Crystal, Symmetry, System, Method, Remark, Result, observed
V2O3(SeO4)2, "C2/c, #15", "chlorine dopant on an oxygen site, 8f (0.15, 0.12, 0.91)", HSE, -, (+1/0) defect level above the top of the valence band 1.94 eV; (+1/0) defect level below the bottom of the conduction band 1.80 eV; (0/-1) defect level above the top of the valence band 3.65 eV; (0/-1) defect level below the bottom of the conduction band 0.09 eV, -
Ga0.867Ru0.133Sb, "F-43m, #216", random alloy, HSE, -, calculated bandgap energy 0.36 eV, -
silver hexaselenohypodiphosphate, "P212121, #19", "vacancy on the selenium sublattice, site 4a: 0.24 0.2 0.79", HSE, -, (0/-2) defect level above the top of the valence band 1.39 eV; (0/-2) defect level below the bottom of the conduction band 0.48 eV, -
Ca2CdI6, "C2/m, #12", -, r2SCAN+rVV10, -, formation energy per atom -1.46 eV per atom, -
Bi2Sn3Se6, R-3m, -, r2SCAN+rVV10, -, energy cost of exfoliation per unit area (ΔE_exf) 18.9 meV/Å^2; E_exf per atom 26 meV/atom; ionisation energy of the monolayer 5.28 eV, -
ordered Cd0.75Zn0.25Te (110), "P-43m, #215", "top layer Te, then 2 Cd, from the bulk band edges", r2SCAN+rVV10, -, conduction band minimum below the vacuum level 4.18 eV, -
Ba5V3O12F apatite, -, "fluorine antisite on the oxygen site, Wyckoff 12i, x = 0.09, y = 0.35, z = 0.58, growth conditions giving the defect its lowest formation energy", r2SCAN with HSE06 band edges, further charges may be stable, charge-state +1 formation energy (E_F at the VB maximum) -2.64 eV; charge-state 0 formation energy (E_F at the VB maximum) 1.19 eV, -
LiBeP, P4/nmm, "interstitial P, in the growth that favours it most", r2SCAN with HSE06 band edges, -, defect formation energy at mid-gap 3.34 eV, -
CaIrIn2Ga2, Pmma, "(101) surface, ending in Ca over Ga", r²SCAN, -, WF 3.63 eV, -
Tl2CdGeTe4 (100), "I-42m, #121", "top layer 2 Te, then Tl2CdGe, from the bulk band edges", r2SCAN+rVV10, -, conduction band minimum below the vacuum level 4.81 eV, -
calcium diazide, "Fddd, #70", "carbon dopant on a nitrogen site, Wyckoff position 16g (0.12, 0.12, 0.5)", r2SCAN with HSE06 band edges, further charges may be stable, zero-phonon line for electron capture in charge state 0 2.39 eV; Franck–Condon relaxation energy on electron trapping by the 0 charge state 0.91 eV; average phonon energy ⟨ħω⟩ for electron trapping at a defect of charge 0 48 meV; lower limit of the Huang-Rhys parameter for electron capture at q = 0 18.7; classical CC-diagram barrier to nonradiative electron trapping by a defect of charge 0 0.61 eV; PL peak position for radiative electron capture by the 0 charge state 1.48 eV, -
bulk 2H-tungsten(IV) selenide, "P63/mmc, #194", "O_i migration, q = 0", HSE, -, migration energy barrier E_m parallel to the (0 0 1) plane 1.78 eV, -
alpha-quartz GeO2, P3121, vacancy of Ge next to a vacancy of O, PBE0, the host may rearrange around v_Ge–v_O(-4); v_Ge–v_O(-4) may not be converged; v_Ge–v_O can rearrange into a lower defect; v_Ge(-4) may not be converged; v_Ge can rearrange into a lower defect, complex binding energy for (V_Ge-V_O) (q = -4) from V_Ge (q = -4) + V_O (q = 0) (positive if bound) 1.48 eV, -
Ca2PtSnO6, "P21/c, #14", "vacancy on the calcium sublattice, defect formation energy minimized over growth conditions", r2SCAN with HSE06 band edges, further charges may be stable, defect formation energy at mid-gap 2.52 eV, -
AuNbS2 (10-11), "P-6m2, #187", "top layer a half-occupied layer of S, then S and Nb and, on the other side, top layer a half-occupied layer of S, then Au", r²SCAN, -, average surface formation energy 1.11 J/m2; average isotropic surface stress (positive = tensile) 1.4 N/m, -
gamma-tritin tetranitride, -, "neodymium dopant on a tin site, site 8a: 0.12 0.12 0.12", r2SCAN with HSE06 band edges, 4f levels left out, (0/-1) defect level above the top of the valence band 0.07 eV; (0/-1) defect level below the bottom of the conduction band 1.56 eV, -
wurtzite gallium mononitride, -, "O_i migration, q = 0", HSE, this method missed its lab check, energy barrier for diffusion within the (0 0 1) plane 2.19 eV, -
ordered BeTe0.6Se0.4, "I-4m2, #119", "native selenium interstitial, defect formation energy minimized over growth conditions", r2SCAN with HSE06 band edges, -, charge-state +2 formation energy (E_F at the VB maximum) 3.69 eV; charge-state +1 formation energy (E_F at the VB maximum) 3.76 eV; charge-state 0 formation energy (E_F at the VB maximum) 3.52 eV; charge-state -1 formation energy (E_F at the VB maximum) 6.18 eV; charge-state -2 formation energy (E_F at the VB maximum) 8.56 eV, -
YZrAs (103), "I4/mmm, #139", "top layer As, then Y", r²SCAN, -, WF 3.90 eV, -
Cu4In3AlSe8 (01-5), "P1, #1", "top layer Cu4In3AlSe6, then 2 Se, from the bulk band edges", r²SCAN, -, valence band maximum below the vacuum level 5.07 eV, -
ordered Mg0.2Zn0.8O (10-10), "P3m1, #156", "top layer Zn5O5, then Mg2Zn3O5, from the bulk band edges", r²SCAN, -, conduction band minimum below the vacuum level 4.71 eV, "Mg0.2Zn0.8O (P63mc): electron affinity = 3.7 eV (film, UPS and UV-vis Tauc gap)"
PbSb2O6-type calcium metaantimonate, -, tungsten dopant on an antimony site, r2SCAN with HSE06 band edges, -, unpaired electron count at charge +1 0.00; unpaired electron count at charge 0 1, -
B2 ScPt (100), "Pm-3m, #221", "top layer a half-occupied layer of Pt, then Sc", r²SCAN, -, WF 4.32 eV, -
Sr2(NO3)(OH)3, "P-62m, #189", yttrium dopant on a strontium site, r2SCAN with HSE06 band edges, further charges may be stable, unpaired electron count at charge +1 0.00; unpaired electron count at charge 0 1, -